crystal & symmetry & case & theory & remark & computed bandgap [eV] & observed \\
\hline
SnAlAu2Sr & Imm2, No. 44 & - & PBEsol & - & 0.00 & - \\
GaZnNiCo & I-4m2, No. 119 & - & LDA & - & 0.00 & - \\
SnCu2Au & P3m1, No. 156 & - & HSEsol+SOC & - & 0.00 & - \\
AuK2I & Fm-3m, No. 225 & - & SCAN+rVV10 & - & 2.95 & - \\
Si3Te4 & R-3m, No. 166 & on the lattice of Ge3Te4 & HSE06 & - & 0.00 & - \\
TiZrSi2 & Pmn2_1, No. 31 & - & LAK & - & 0.00 & - \\
D022 vanadium trialuminide & - & +6.75% shear strain between [100] and [001] & HSE06 & - & 0.00 & - \\
H2As2ZrO6 & P-3, No. 147 & - & rVV10 & - & 3.93 & - \\
InHgPTe & R3m, No. 160 & -1.5% biaxial strain in the (10-10) plane & HSE12s & doubtful & 0.20 & - \\
AlB3N4 & Pm, No. 6 & -1% uniaxial strain along [001] & DD-PBE0 & - & 4.48 & - \\
CuAgHgGeSe3Te & P1 & - & HISS & doubtful & 0.79 & - \\
SrRu2O6 & P-31m & -1.5% biaxial strain in the (0001) plane & r2SCAN & - & 0.00 & unstrained SrRu2O6 (P-31m): band gap 0.4 eV (single crystal, 10 K, Ru L3 RIXS) \\
CdCa2O3 & P-3m1, No. 164 & on the lattice of Sr2CdO3 & LDA (VWN) & - & 1.65 & - \\
elemental potassium (K) & Im-3m, No. 229 & - & HSE06 & - & 0.00 & band gap 0 eV (bcc, a metal, no gap) \\
MgK2H3F & Immm, No. 71 & +2% biaxial strain in the (001) plane, other dimensions held & HSE06 & - & 4.60 & - \\
Ga2AgNaTe4 & I-4, No. 82 & -2.25% biaxial strain in the (001) plane, other dimensions held & WC & - & 0.86 & - \\
Al2Ga2As3Sb & R3m, No. 160 & - & HISS+SOC & - & 0.76 & - \\
MoWSn2Te8 & P3m1, No. 156 & - & HSE06 & - & 0.00 & - \\
K2ScInO4 & P2/m & on the lattice of K2TlInO4 & GW (G0W0 from HSE06) & - & 4.66 & - \\
InCsSe2 & C2/c, No. 15 & - & B3PW91 & - & 3.35 & InCsSe2 (phase not stated): band gap 2.81 eV \\
KIrS2 & P63/mmc & - & DD-r2SCANH & - & 2.18 & - \\
ZnMgS2 & I4_1/amd, No. 141 & - & B3PW91 & - & 2.35 & - \\
Ga3Cu2Ca & P6/mmm, No. 191 & - & r2SCAN & - & 0.00 & - \\
GeNb3C3Sn & Pmm2, No. 25 & +1% biaxial strain in the (001) plane & r2SCAN+SOC & - & 0.00 & - \\
NiCoB & Fmmm, No. 69 & - & HSE06 & - & 0.00 & - \\
TaTlBa2O6 & Fm-3m, No. 225 & -0.8% uniaxial strain along [001] & HSE06 & - & 4.04 & - \\
MgZn4S3Te2 & I-4m2 & - & r2SCANh & - & 2.39 & - \\
CuZn & P-6m2, No. 187 & - & HSE06 & - & 0.00 & CuZn (Pm-3m): band gap 0 eV (metallic, no gap) \\
RuHfSc4 & P4/mmm, No. 123 & - & HSE06 & - & 0.00 & - \\
PbAl2S4 & I422 & - & HISS & - & 3.44 & - \\
Hg2GeSiAs4 & I-4, No. 82 & - & HSE06 & - & 0.00 & - \\
monoclinic gallium monotelluride & - & +4.5% uniaxial strain along [010], other dimensions held & LDA & - & 0.58 & unstrained GaTe (layered, C2/m): band gap 1.8 eV (0 K) \\